Zr3Ni2Cu (space group P4/mmm, tetragonal) was studied in DFT (r2SCAN), where its V/N equals 16.6 Å3/atom.
Within DFT (r2SCAN), tetragonal BaTiO3 (space group P4mm, tetragonal) (strained +1.8% in shear between [100] and [001]) is found to have a mean NN distance of 2.078 angstrom, a minimum first-shell coordination distance d_min of O of 1.848 angstrom and a maximum first-shell bond length around oxygen of 2.090 angstrom.
Within hybrid DFT (HSE06), Na2CuF4 (space group P21/c) (+2.4% biaxial strain in the (010) plane) is found to have a magnetic moment of 0.14 Bohr magnetons per atom.
Within r²SCAN0, Ca2LuAgTe4 (space group P2/m, monoclinic) is found to have a theoretical smallest valence-to-conduction band gap at the same k-point of 2.532 eV.
C6H2I4 (space group P21/c) was studied in rVV10, where its compression modulus equals 14 GPa.
V4TiC5 (space group R-3m, rhombohedral) (+1% biaxial strain parallel to (0001)) was studied in DFT (r2SCAN), where its out-of-plane strain ε⊥ for the (0001) orientation equals -0.530 %.
Zr3Ge4 (space group Cmcm, orthorhombic) was studied in DFT (r2SCAN), where its V/N equals 18.8 Å3/atom.
Zn4NiMnGa2 (space group P4/mmm, tetragonal) was studied in DFT (PBEsol) (remark: not the ground state), where its magnetic moment equals 0.43 Bohr magnetons per atom.
Within DFT (r2SCAN), C6H6GaIO2 (space group P-1, triclinic) (remark: doubtful) is found to have a hole effective mass (harmonic mean over directions) of 3.152 m_e.
UCu2Si2 (space group P4/nmm) (+3% biaxial strain in the (100) plane) was studied in SevenNet-l3i5 (machine-learned potential), where its V/N equals 15.8 Å3/atom. Experiment gives unstrained UCu2Si2 (I4/mmm) a volume of 15.75 Å³/atom (diffraction).
Within r²SCAN+D3(BJ), demicheleite-(I) (BiSI) (space group Pnma, orthorhombic) is found to have an a-axis length of 8.601 angstrom, a b-axis lattice constant of 4.173 angstrom, a length of lattice vector c of 10.39 angstrom, a D_calc of 6.551 g/cc and a mean NN distance of 2.799 angstrom. As measured, BiSI (Pnma) has a = 8.516, b = 4.176, c = 10.264 Å (powder, 300 K, synchrotron XRD, on the paper's own axes) and a density of 6.75 g/cm³ (paraelectric phase I, X-ray density).
Within r²SCAN+D3(BJ), W3SeS (space group Cmcm, orthorhombic) (same cell size and shape as Nb3SeS) is found to have a mean NN distance of 2.569 angstrom and an average distance from the W site to its first coordination shell of 2.699 angstrom.
Within DFT (r2SCAN), Ti5In2 (space group C2/m) is found to have a formation energy per atom of -0.18 eV per atom.
Cs3SbO4 (space group Imm2) was studied in hybrid DFT (HSE06), where its V/N equals 27.2 Å3/atom.
Within hybrid DFT (HSE06), Li2AuBi (space group Cmcm) is found to have a theoretical energy gap of 0.00 eV.
Within HSE12s+SOC, Zr2AuNiCu2In2 (space group P-4m2, tetragonal) is found to have a V/N of 16.9 Å3/atom.
IrNi3Ru6Al2 (space group P3m1, trigonal) was studied in hybrid DFT (HSE06), where its theoretical energy gap equals 0.00 eV.
Sr2CoGe (space group R3m, rhombohedral) (uniaxial ε_[0001] = +2%, ε⊥ = 0) was studied in r²SCAN+rVV10 (remark: doubtful), where its mean Fermi speed equals 3.041 10⁵ m/s.
ZrNbGaC (space group P3m1, trigonal) (33% unlike-species pairs, P3m1 ordering) was studied in r²SCAN+rVV10, where its formation energy per atom equals -0.76 eV per atom.
Within hybrid DFT (HSE06), ZnCN2 (space group P6_3/mmc, hexagonal) is found to have an average electron effective mass of 0.48 m_e.
MnAlGe (space group Pmmn, orthorhombic) (spiral order, spins rotating in 90° steps) was studied in DFT (PBEsol), where its a-axis length equals 3.873 angstrom, its b-axis lattice constant equals 3.862 angstrom, its length of lattice vector c equals 5.798 angstrom, its D_calc equals 5.919 g/cc and its mean NN distance equals 2.504 angstrom. As measured, MnAlGe (tetragonal, P4/nmm) has a density of 5.65 g/cm³.
Sb4S3 (space group R-3m, rhombohedral) was studied in vdW-DF-cx (remark: doubtful: it includes the strain energy of another functional's geometry), where its formation energy per atom equals -0.22 eV per atom.
Within MACE-MPA-0 (machine-learned potential), Al4W5 (space group I4/mmm, tetragonal) is found to have a V/N of 15.5 Å3/atom.
Within PET-OMat-S (machine-learned potential), KIn2GaI4 (space group P2/m, monoclinic) is found to have a compression modulus of 14 GPa.
InSiS3 (space group P-31m, trigonal) was studied in DD-r²SCANH, where its theoretical energy gap equals 2.64 eV.
Within r²SCAN+D3(BJ), C10H8I2F2N2Pt (space group P-1, triclinic) (under 0.5 GPa pressure) (remark: doubtful) is found to have a hole effective mass (harmonic mean over directions) of 2.323 m_e.
In2VF6 (space group C2/m, monoclinic) (ferromagnetic (001) planes stacked antiferromagnetically) was studied in BLYP, where its maximum site-projected spin moment equals 1.005 μB.
Within AM05, metacinnabar (HgS) is found to have a V/N of 26.0 Å3/atom. Experimentally, it has a volume of 25.05 Å³/atom (diffraction).
Cu2SnTe3 (space group Cmc2_1, orthorhombic) (+2% (001) biaxial strain, out-of-plane dimension fixed) was studied in DFT (PBEsol), where its electronic DOS in a window of about ±0.4 eV centered on the Fermi energy equals 0.375 states/eV per atom, its energy relative to the unstrained structure equals 7.660 meV atom⁻¹ and its average in-plane stress (tensile positive) equals 2.219 GPa.
Within rev-vdW-DF2, InGaO3 (space group Cmc2_1, orthorhombic) (+1% biaxial strain parallel to (010)) is found to have an average electron effective mass of 0.20 m_e.
MnRh5Ag2 (space group I4/mmm, tetragonal) (same cell size and shape as MnRh5Cu2) was studied in hybrid DFT (HSE06), where its electronic DOS in a window of about ±0.2 eV centered on the Fermi energy equals 0.581 states/eV per atom, its spin polarization ratio near the Fermi energy equals 20.72 % and its maximum site-projected spin moment equals 3.889 μB.
RbLuO2 (space group R-3m, rhombohedral) (same cell size and shape as RbScO2) was studied in DFT (PBEsol), where its static relative permittivity equals 12.5.